| compound | symmetry | case | theory | remark | result | expt. |
|---|---|---|---|---|---|---|
| Cr3Mo3CN5 | P3m1 | - | DFT (PBE) | - | volume 9.6 Å³/atom | - |
| W3MoO12 | P4mm | under 8 GPa | DFT (PBEsol) | doubtful | mean distance to the nearest neighbour 1.803 Å; shortest distance from Mo to its first shell of neighbours 1.702 Å | - |
| Hf2Zr2WC5 | R-3m | biaxially strained by +0.5% in the (0001) plane | PET-OMAD-S (machine-learned potential) | - | volume 12.0 Å³/atom | - |
| wurtzite InP | - | - | PBE+D3 | - | calculated smallest direct gap 0.646 eV | InP (P63mc): band gap 1.42 eV (nanostructure, 300 K, photoluminescence) |
| costibite CoSbS | Pmn2_1 | biaxially strained by -2% in the (100) plane | DFT (PBEsol) | doubtful | density of states within about 0.2 eV of the Fermi level 0.113 states/eV per atom | - |
| FeOCl-type ZrNBr | - | biaxially strained by -1.6% in the (001) plane | PBE+D3(BJ) | - | calculated smallest direct gap 1.965 eV | - |
| PbMg5S3Se3 | Cm | under 4 GPa | DFT (PBEsol) | doubtful | hole mass (harmonic mean over directions) 1.063 m_e | - |
| LaAg2 | P6/mmm | on the lattice of LaCu2 | SCAN | - | density of states within about 0.2 eV of the Fermi level 0.547 states/eV per atom; mean Fermi velocity 6.117 10⁵ m/s | - |
| KLaHfTiO6 | F-43m | - | DFT (PBEsol) | - | mean electron mass 0.60 m_e | - |
| B2 TiAl | Pm-3m | - | DFT-LDA | - | density of states within about 0.2 eV of the Fermi level 1.160 states/eV per atom; mean Fermi velocity 2.684 10⁵ m/s; energy relative to the P-6m2 structure -25.26 meV/atom | - |
| WMoS4 | Pmma | under 2 GPa | GFN1-xTB (tight binding) | - | volume 16.8 Å³/atom | - |
| KScHf2O6 | Amm2 | - | MACE-MPA-0 (machine-learned potential) | - | volume 14.1 Å³/atom | - |
| In2AlSb3 | I-4m2 | - | r2SCAN meta-GGA | - | hole mass (harmonic mean over directions) 0.091 m_e | - |
| willemite-II Si3N4 | I-43d | under 20 GPa | DFT (PBE) | - | static permittivity 9.4 | Si3N4 (phase not stated) at ambient pressure: static permittivity 7 (microwave) |
| PtCo3GeSi3 | Pm | - | vdW-DF-cx | - | density of states at the Fermi level 0.326 states/eV per atom | - |
| NaAgCl2 | P-3m1 | - | DFT-LDA | doubtful: it includes the strain energy of another functional's geometry | energy of formation -1.34 eV/atom | - |